{"formula": "Ti3PtO", "sg": "I4/mcm", "xc": "r2SCAN", "ΔE_f [eV atom⁻¹]": -1.64}
{"formula": "Pb2SnS4", "sg": "Pbam, No. 55", "xc": "r2SCAN", "ΔE_f [eV atom⁻¹]": -0.59}
{"formula": "P3O5F3", "sg": "Cm, No. 8", "xc": "r2SCAN+D4", "ΔE_f [eV atom⁻¹]": -2.25}
{"formula": "LiH2PO4·H2O", "sg": "P1, No. 1", "xc": "r2SCAN+rVV10", "ΔE_f [eV atom⁻¹]": -1.70}
{"formula": "cubic copper(I) selenide", "sg": "Fm-3m, No. 225", "xc": "r2SCAN", "ΔE_f [eV atom⁻¹]": -0.03, "measured": "formation enthalpy -55 kJ/mol (α cubic)"}
{"formula": "La3ZrSb5", "sg": "P63/mcm, No. 193", "xc": "r2SCAN", "ΔE_f [eV atom⁻¹]": -1.23}
{"formula": "HoAuIn", "sg": "P-62m, No. 189", "xc": "r2SCAN", "ΔE_f [eV atom⁻¹]": -0.87}
{"formula": "Mg4N2Se", "sg": "R-3m, No. 166", "xc": "r2SCANh", "ΔE_f [eV atom⁻¹]": -0.89}
{"formula": "silver nickelate (AgNiO2)", "sg": "R-3m, No. 166", "xc": "r2SCAN+U", "ΔE_f [eV atom⁻¹]": -0.76}
{"formula": "CsMnPO4", "sg": "Pna21, No. 33", "xc": "r2SCAN+rVV10", "ΔE_f [eV atom⁻¹]": -2.43}
{"formula": "LiSn2Te3", "sg": "P-3m1, No. 164", "xc": "r2SCAN", "ΔE_f [eV atom⁻¹]": -0.46}
{"formula": "Th2NiC2", "sg": "I4/mmm, No. 139", "xc": "r2SCAN", "ΔE_f [eV atom⁻¹]": -0.46}
{"formula": "Na2PdO2", "sg": "C2/m, No. 12", "xc": "r2SCAN+rVV10", "ΔE_f [eV atom⁻¹]": -1.22}
{"formula": "CoFeMoO6", "sg": "P42nm, No. 102", "xc": "r2SCAN+rVV10", "ΔE_f [eV atom⁻¹]": -1.74}
{"formula": "Li2MgAs2", "sg": "P-421m, No. 113", "xc": "HSEsol", "ΔE_f [eV atom⁻¹]": -0.57}
{"formula": "Ra4CrSe5", "sg": "P4/nmm, No. 129", "xc": "r2SCAN+rVV10", "ΔE_f [eV atom⁻¹]": -1.94}
{"formula": "B20 PdGa", "xc": "PBE", "ΔE_f [eV atom⁻¹]": -0.65, "measured": "formation enthalpy -143.2 kJ/mol (powder, direct synthesis calorimetry)"}
{"formula": "NaBa2NCl2", "sg": "P-3m1, No. 164", "xc": "r2SCAN+rVV10", "ΔE_f [eV atom⁻¹]": -1.82}
{"formula": "Ba2FeWO6", "sg": "I4/mmm", "xc": "r2SCAN+U", "ΔE_f [eV atom⁻¹]": -2.66}
{"formula": "CsBaBi", "sg": "Pnma, No. 62", "xc": "r2SCAN", "ΔE_f [eV atom⁻¹]": -0.93}
{"formula": "Fr2IBr5", "sg": "C2/m, No. 12", "xc": "r2SCAN+rVV10", "ΔE_f [eV atom⁻¹]": -1.09}
{"formula": "LuI2", "sg": "P-3m1, No. 164", "xc": "r2SCAN+rVV10", "ΔE_f [eV atom⁻¹]": -1.23}
{"formula": "lithium iron silicate (Li2FeSiO4)", "sg": "P21, No. 4", "xc": "r2SCAN+U", "ΔE_f [eV atom⁻¹]": -2.47}
{"formula": "RbTaS3", "sg": "Pnma", "xc": "r2SCAN+rVV10", "ΔE_f [eV atom⁻¹]": -1.32}
{"formula": "Sc2Al", "sg": "I4/mcm, No. 140", "xc": "r2SCAN", "ΔE_f [eV atom⁻¹]": -0.26}
{"formula": "Na2Pb2Se3", "sg": "C2/c, No. 15", "xc": "r2SCAN+rVV10", "ΔE_f [eV atom⁻¹]": -0.86}
{"formula": "CsRbNb2O6", "sg": "P-1, No. 2", "xc": "r2SCAN", "ΔE_f [eV atom⁻¹]": -2.71}
{"formula": "MgCuGe", "sg": "P4/nmm, No. 129", "xc": "r2SCAN", "ΔE_f [eV atom⁻¹]": -0.20}
{"formula": "Rb3LaBi2", "sg": "Ibam", "xc": "r2SCAN+rVV10", "ΔE_f [eV atom⁻¹]": -0.68}
{"formula": "Li2Ti2O5", "sg": "C2/m", "xc": "r2SCAN", "ΔE_f [eV atom⁻¹]": -3.00}
{"formula": "HgAu2S2", "sg": "C2/c", "xc": "r2SCAN+rVV10", "ΔE_f [eV atom⁻¹]": -0.05}
{"formula": "TmAu2", "sg": "I4/mmm", "xc": "PBE", "ΔE_f [eV atom⁻¹]": -0.90}